Computed values

Crystal  Symmetry  Case  Method  Volume per atom [Å3/atom]  measured
BaMgOS  P63mc  -  r²SCAN  23  -
TiNb2Ga  P4/mmm  -  r²SCAN+SOC  17  -
Ta₂NbAsP₂  Cc, monoclinic  -  DFT-LDA  16  -
L12 VPd₃  -  -  SCAN+rVV10  14  VPd3 (I4/mmm): volume 14.34 Å³/atom (diffraction)
GaAsSSe₃  P1, triclinic  -  GGA-PBEsol  25  -
Ti₂AlC  R3̄m, rhombohedral  -  r²SCAN  14  -
ScHgGaAl  Pmmm, orthorhombic  -  r²SCAN+SOC  18  -
SrO  P6₃/mmc, hexagonal  -  rigid-ion Morse (force field)  17  SrO (Fm-3m): volume 17.18 Å³/atom (diffraction)
MgSc₂Co₂  Immm, orthorhombic  at 1.5 GPa  r²SCAN  16  -
Cs₂MgSiTe₄  I4̄2m, tetragonal  -  r²SCAN  39  -
Ga₂O₃  Pbcn, orthorhombic  +2% biaxial strain in the (100) plane  PET-OMat-S+D3(BJ) (machine-learned potential)  10  unstrained Ga2O3 (C2/m): volume 10.44 Å³/atom (273 K, diffraction)
Cu₃PTe₄  P4̄3m, cubic  -  r²SCAN  26  -
CaMgAu₂Ga  I4̄m2, tetragonal  -  PBEsol+D3  20  -
AuCuCl₆  R3̄, rhombohedral  -  HISS  23  -
Mo3In  Cmmm  -  PET-OMat-S (machine-learned potential)  17  -
BaCaSe₂  P6₃/mmc, hexagonal  -  N12  30  -
MgRhCu2  P4/mmm  -  PET-OMat-S (machine-learned potential)  14  -
La4Pt3O8  I4/mmm  -  HSE  15  -
Mg4RhPd2Au  R-3m  -2% uniaxial strain along [0001]  r²SCAN  16  -
Sr₂Ir₂SnSi  P4mm, tetragonal  -  MACE-MPA-0 (machine-learned potential)  24  -
TaNb₂Mo₂Rh  I4mm, tetragonal  -  r²SCAN+SOC  16  -
CdZn₃Se₄  P4̄m2, tetragonal  -1.5% biaxial strain in the (110) plane  Stillinger-Weber (force field)  24  -
CsK2TlCl4  P2/m  -  r²SCAN  34  -
LiYCu₄  F4̄3m, cubic  -  rSCAN  15  -